Simulation summary

* Hg2Zn4S5Se [R3m], +1% biaxial strain in the (0001) plane: HSE06 (remark: without LO-TO splitting) ω_max(Γ) 331 cm⁻¹
* Ti5Pd [Cmmm]: MACE-MPA-0 (machine-learned potential) (remark: without LO-TO splitting) ω_max(Γ) 212 cm⁻¹
* I6LiRb2Y [No. 225]: N12 (remark: without LO-TO splitting) ω_max(Γ) 184 cm⁻¹
* Al2Mg2S2Se3 [No. 164]: r2SCAN+D3(BJ) (remark: without LO-TO splitting) ω_max(Γ) 582 cm⁻¹
* MoRhTaV [No. 216]: PBEsol (remark: without LO-TO splitting) ω_max(Γ) 232 cm⁻¹
* delafossite CuInO2 [R-3m], +3.6% shear strain between [0001] and [1-100]: LDA+U (remark: without LO-TO splitting) ω_max(Γ) 680 cm⁻¹; vs observed: unstrained CuInO2 (3-layer polytype, R-3m): highest zone-centre phonon = 678 cm⁻¹ (powder, Raman)
* AgAlAu5 [No. 123]: PBEsol (remark: without LO-TO splitting) ω_max(Γ) 325 cm⁻¹
* Be4OSe3 [No. 38]: MACE-MPA-0 (machine-learned potential) (remark: without LO-TO splitting) ω_max(Γ) 610 cm⁻¹
* Al5Ga2P4Sb3 [No. 160]: PBEsol (remark: without LO-TO splitting) ω_max(Γ) 434 cm⁻¹
* Ca5Se4Te [No. 71]: PET-OMat-S+D3(BJ) (machine-learned potential) (remark: without LO-TO splitting) ω_max(Γ) 244 cm⁻¹
* Li2ZrO3 [C2/c]: PBEsol (remark: without LO-TO splitting) ω_max(Γ) 676 cm⁻¹
* C2SiVW2 [No. 38]: PBEsol (remark: without LO-TO splitting) ω_max(Γ) 665 cm⁻¹
* Ge2O8TaY [No. 119]: PBEsol (remark: without LO-TO splitting) ω_max(Γ) 883 cm⁻¹
* MoRh2 [Cmcm]: PBEsol (remark: without LO-TO splitting) ω_max(Γ) 248 cm⁻¹
* tetradymite (Bi2STe2) [No. 166], +3.6% shear, axes [11-20] and [0001]: rVV10 (remark: without LO-TO splitting) ω_max(Γ) 185 cm⁻¹
* HfMgN4Sc2 [No. 10]: PET-OMAD-S (machine-learned potential) (remark: without LO-TO splitting) ω_max(Γ) 684 cm⁻¹
* S2Zr [No. 166], +1% biaxial strain in (0001), no Poisson relaxation: HSE06+D3(BJ) (remark: without LO-TO splitting) ω_max(Γ) 364 cm⁻¹; vs observed: unstrained S2Zr (1T trigonal (phase I), P-3m1): highest zone-centre phonon = 332.7 cm⁻¹ (powder, Raman scattering)
* Hg2SeTe [P3m1], +2.25% uniaxial strain along [1-100]: Stillinger-Weber (force field) (remark: without LO-TO splitting) ω_max(Γ) 206 cm⁻¹
* anatase O2Ti [No. 141], +3% shear, axes [001] and [100]: r2SCAN+D3(BJ)-ATM (remark: without LO-TO splitting) ω_max(Γ) 637 cm⁻¹; vs observed: unstrained O2Ti (anatase, I41/amd): highest zone-centre phonon = 639 cm⁻¹ (powder, Raman)
* zhangpeishanite (BaClF), +3.6% shear, axes [001] and [110]: r²SCAN (remark: without LO-TO splitting) ω_max(Γ) 285 cm⁻¹
* Cl6CsLiTe [No. 149], under an applied pressure of 6 GPa: PBEsol (remark: without LO-TO splitting) ω_max(Γ) 379 cm⁻¹
* In6As5Sb [Pmm2]: PET-OMat-S+D3(BJ) (machine-learned potential) (remark: without LO-TO splitting) ω_max(Γ) 219 cm⁻¹
* K2ThCu2S4 [C2/m], +1.5% biaxial strain in the (100) plane, other dimensions held: r²SCAN (remark: without LO-TO splitting) ω_max(Γ) 307 cm⁻¹
* Cd2Hg2Se5Zn [No. 160]: r²SCAN (remark: without LO-TO splitting) ω_max(Γ) 219 cm⁻¹
* CaYPt2 [P4/mmm]: PET-MAD-S 1.6 (machine-learned potential) (remark: without LO-TO splitting) ω_max(Γ) 228 cm⁻¹
* AlB2Mn2 MAB phase [No. 65]: MACE-MPA-0 (machine-learned potential) (remark: without LO-TO splitting) ω_max(Γ) 796 cm⁻¹
* Pt3Si2Zr [No. 191]: r²SCAN (remark: without LO-TO splitting) ω_max(Γ) 423 cm⁻¹
* AuCuMg4 [No. 97]: r²SCAN (remark: without LO-TO splitting) ω_max(Γ) 267 cm⁻¹
* BiCaIMg [No. 166]: PET-OMat-S+D3(BJ) (machine-learned potential) (remark: without LO-TO splitting) ω_max(Γ) 247 cm⁻¹
* BrClH2K4O2 [No. 6]: SevenNet-l3i5 (machine-learned potential) (remark: without LO-TO splitting) ω_max(Γ) 3648 cm⁻¹
* NbSi4Ti [No. 12]: PET-OMAD-S (machine-learned potential) (remark: without LO-TO splitting) ω_max(Γ) 328 cm⁻¹
* BaCrF6 [No. 166], +1% isotropic strain within the (0001) plane: PBEsol (remark: without LO-TO splitting) ω_max(Γ) 598 cm⁻¹